Computed values

We ran DFT-r2SCAN on a Zn_Al center (site 1 of 3) in GaAlPSb [Pm, No. 6] (1/12 substitution) and found that its calculated largest spacing between adjacent energy levels near the Fermi level is 0.292 eV and its calculated energy separation between the highest filled and lowest empty states is 0.000 eV. When a Bi_Pb center in Ra2PbTeO6 [Fm-3m, No. 225] (1/4 substitution) is calculated with r2SCAN+rVV10, the calculated largest spacing between adjacent energy levels near the Fermi level is 1.535 eV and the calculated energy separation between the highest filled and lowest empty states is 0.000 eV. When a Va_Y^× center in Na2YScSe4 [P2/m, No. 10] (simulation box of 32 atoms) is calculated with DFT-HSE06, the calculated largest spacing between adjacent energy levels near the Fermi level is 1.920 eV, the calculated energy separation between the highest filled and lowest empty states is 0.000 eV, the net spin magnetic moment per cell is 2.999 μ_B and the largest atomic spin magnetic moment is 0.378 μ_B. When a Ge_O center (2-fold site) in CuSiO3 [Pmma, No. 51] (1/24 substitution) is calculated with r2SCAN+D3(BJ) (remark: not the ground state), the calculated largest spacing between adjacent energy levels near the Fermi level is 0.479 eV and the calculated energy separation between the highest filled and lowest empty states is 0.479 eV. As measured, undoped CuSiO3 (dehydrated dioptase, R-3) has a band gap of 3.52 eV (powder, 300 K, UV-VIS reflectance). We ran DD-RSH-CAM on Sb substituting for In in In2Si2O7 [C2/m] (1 in 10) and found that its calculated largest spacing between adjacent energy levels near the Fermi level is 4.876 eV and its calculated energy separation between the highest filled and lowest empty states is 4.876 eV. We ran optB88-vdW on a neutral Te vacancy (site 1 of 3) in Cd8Se3Te5 [Cm] (32-atom cell) and found that its calculated largest spacing between adjacent energy levels near the Fermi level is 0.911 eV and its calculated energy separation between the highest filled and lowest empty states is 0.911 eV. When a vanadium substitutional on tantalum in fergusonite YTaO4 [C2/c, No. 15] (1/4 substitution) is calculated with DFT-HSE06, the calculated largest spacing between adjacent energy levels near the Fermi level is 4.392 eV and the calculated energy separation between the highest filled and lowest empty states is 4.392 eV. Experimentally, undoped YTaO4 (C2/c) has a band gap of 5.0 eV (transmittance). When β-cristobalite SiO2 [I-42d, No. 122] is calculated with DFT (LDA), the calculated largest spacing between adjacent energy levels near the Fermi level is 5.776 eV and the calculated energy separation between the highest filled and lowest empty states is 5.776 eV. In the lab, SiO2 (quartz, P3121) shows a band gap of 9.0 eV (approximate). When a Hf_Sc center in monoclinic wolframite ScNbO4 (1/4 substitution) is calculated with DFT-HSE06, the calculated largest spacing between adjacent energy levels near the Fermi level is 3.837 eV, the calculated energy separation between the highest filled and lowest empty states is 0.765 eV, the net spin magnetic moment per cell is 1 μ_B and the largest atomic spin magnetic moment is 0.525 μ_B. Measurements on ScNbO4 (P2/c) find an optical gap of 4.8 eV (from a fit with excitons, not a Tauc plot, at room temperature, by diffuse reflectance, on a powder). We ran DFT-HSE06 on a Ba_i^× center in Ba2BiNbO6 [R3, No. 146] (simulation box of 30 atoms) and found that its calculated largest spacing between adjacent energy levels near the Fermi level is 2.634 eV and its calculated energy separation between the highest filled and lowest empty states is 0.671 eV. Measurements on Ba2BiNbO6 (double perovskite, R-3) find a band gap of 2.8 eV (film, 300 K, UV-vis-NIR absorption). When a Ga_Al center in RuAl2 [Fddd, No. 70] (1/32 substitution) is calculated with DFT-HSE06, the calculated largest spacing between adjacent energy levels near the Fermi level is 0.591 eV and the calculated energy separation between the highest filled and lowest empty states is 0.591 eV. In the lab, undoped RuAl2 (Fddd) shows a band gap of 0.3 eV (polycrystal, 95% dense, Arrhenius fit of resistivity above 500 K). We ran DFT-HSE06 on a Zn_Co^× center in spinel ZnCo2O4 (simulation box of 28 atoms) and found that its calculated largest spacing between adjacent energy levels near the Fermi level is 2.331 eV, its calculated energy separation between the highest filled and lowest empty states is 0.000 eV, its net spin magnetic moment per cell is 1 μ_B and its largest atomic spin magnetic moment is 0.140 μ_B. Experimentally, ZnCo2O4 (Fd-3m) has a band gap of 1.3 eV (film, x-ray photoemission and absorption with optical spectroscopy).